DFT results

The (110) surface of hafnium tantalum carbide (HfTaC₂) (P4/mmm) (d_slab = 9.0 Å) was studied in PBEsol, where its electron work function equals 3.58 eV.
AgCuNiSn intermetallic (F4̄3m) was studied in PBE, where its lowest q = 0 optical phonon frequency ν_opt (minus sign if imaginary) equals 121.3 cm⁻¹.
An ultrathin sheet of epsilon-gallium(II) telluride (3-layer) was studied in LDA, where its calculated smallest direct gap equals 0.961 eV. In the lab, GaTe (P63/mmc) shows a smallest direct gap of 1.45 eV (film, optical transmission).
AlIn3O6 (R3) was studied in PBE, where its theoretical density equals 6.485 g/cm^3, its average nearest-neighbor distance equals 2.017 Å, its lattice parameter along the a axis equals 5.392 Å, its lattice parameter c equals 14.26 Å, its average bond length from In to its 6 closest atoms equals 2.219 Å and its average bond length from Al to its 6 closest atoms equals 1.969 Å.
In substituting for Sn in SnGe7 (P3m1) (1 in 4) was studied in PBEsol, where its substitution energy equals 0.21 eV.
Within LDA, GaB₃As₄ (P4̄3m) is found to have an atomic volume of 15.4 A^3/atom.
Sb substituting for Si in Si2N2O (Cmc21) (1 in 12) was studied in WC, where its total spin magnetic moment of the cell equals 1 μ_B and its maximum local spin moment equals 0.311 μ_B.
An ultrathin sheet of BiTeCl (bismuth telluride chloride) (P6₃mc) (number of layers: 1) was studied in HSE06@PBE, where its calculated smallest direct gap equals 2.471 eV. In experiments on BiTeCl (P63mc), the band gap is 0.77 eV (an absorption edge that doping may raise slightly, at 5 K, by infrared transmission, on thin flakes).
ordered Sn₀.₂₅Si₀.₇₅ (R3) was studied in PBE, where its lattice parameter along the a axis equals 7.017 Å and its lattice parameter c equals 20.05 Å.
Within PBE, titanium niobium oxide (TiNbO₄) (I4̄m2) is found to have an atomic volume of 12.6 A^3/atom.
Within PBEsol, Cu₄BiAsP₂S₄ (Pm) is found to have a ΔE_f of -0.17 eV/atom.
The (100) surface of palladium nickel germanide (PdNiGe₂) (Pmn2₁) (d_slab = 5.3 Å) was studied in r²SCAN, where its N(E) within ~0.4 eV of E_F equals 0.466 states/eV per atom.